First-principles data

Q: What does HSE06@PBE give for Cs2NaBiI6 [#225] (+0.75% (111) biaxial strain)?
A: The calculated energy gap is 2.95 eV.

Q: What does DFT-LDA give for scandium aluminum gallium oxide (Sc$_2$AlGaO$_6$) [R3] (biaxially strained by +1.2% in the (0001) plane)?
A: The harmonic average of the effective mass of holes over crystal directions is 1.000 m_e.

Task: estimate the rev-vdW-DF2 result for indium scandium oxide (InScO$_3$) [P6$_3$/mmc] (biaxially strained by +0.75% in the (0001) plane) (remark: doubtful).
Answer: harmonic average of the effective mass of holes over crystal directions 0.676 m_e

Task: estimate the DFT (PBE) result for a sheet of W$_2$MoS$_3$Se$_3$ (remark: doubtful).
Answer: EA 3.70 eV

Q: What does HSEsol give for chalcopyrite CdSiAs$_2$ [I-42d]?
A: The calculated E$_g$^dir is 1.412 eV.
Experimentally, it has a band gap of 1.6 eV (chalcopyrite, 298 K).

Task: estimate the DFT (PBEsol) result for Sn3Ge4Si5 [P3m1].
Answer: formation energy 0.11 eV per atom

Q: What does Stillinger-Weber (force field) give for zinc-blende CdTe [F-43m] (-0.8% uniaxial deformation along [001]) (remark: without LO-TO splitting)?
A: The highest optical phonon frequency at Γ is 171 cm⁻¹.
In the lab, unstrained CdTe (F-43m) shows a highest zone-centre phonon of 141 cm⁻¹ (Raman scattering).

Q: What does DFT (PBE) give for sodium tin sulfide (Na$_4$SnS$_4$) [P-42$_1$c]?
A: The a-axis lattice constant is 7.940 Å, the c-axis lattice parameter is 6.996 Å, the density is 2.552 g cm⁻³, the mean nearest-neighbor separation is 2.601 Å, the minimum first-shell coordination distance d$_{min}$ of S is 2.429 Å and the maximum first-shell bond length around sulfur is 2.429 Å.
Measurements on it find a = 7.837, c = 6.95 Å (tetragonal, X-ray diffraction) and a density of 2.637 g/cm³ (tetragonal, calculated from the measured cell, X-ray).

Task: estimate the PBE+D3(BJ) result for BeZnSeTe [Pmm2].
Answer: G$_{VRH}$ 18.16 GPa and modulus of elasticity (Hill average) 44.51 GPa

Q: What does HSE06 hybrid DFT give for SiC [P-6m2] (initial space group P-6m2)?
A: The calculated E$_g$^dir is 2.664 eV.
In the lab, SiC (3C, F-43m) shows a smallest direct gap of 6.0 eV (298 K).

Q: What does r2SCAN meta-GGA give for TaW [Cmme] (+1% biaxial strain in the (100) plane)?
A: The calculated energy gap is 0.00 eV.

Task: estimate the GFN1-xTB (tight binding) result for a sheet of WSSe (+3% equibiaxial in-plane strain).
Answer: strain energy 21.16 meV/atom and average in-plane stress σ$_{2D}$ (+ tensile, − compressive) 3.501 N/m

Task: estimate the DFT (PBEsol) result for Si2GeO6 [C2] (+2.4% biaxial strain in the (001) plane).
Answer: calculated E$_g$^dir 4.630 eV

Task: estimate the DFT (PBEsol) result for ordered Sn$_{0.25}$Si$_{0.75}$O$_2$ [Cmmm].
Answer: cell volume per atom 8.9 Å3/atom

Task: estimate the SevenNet-l3i5 (machine-learned potential) result for scandium tantalum oxide (ScTaO$_4$) [I-4m2].
Answer: G$_{VRH}$ 51.15 GPa, modulus of elasticity (Hill average) 139.7 GPa, C11 363.4 GPa, C12 100.2 GPa, C13 124.3 GPa and C33 194.7 GPa

Q: What does DFT (PBEsol) give for LiNbO3-type MnSnO$_3$ (+2% biaxial (0001) strain at constant perpendicular cell length)?
A: The calculated energy gap is 0.00 eV.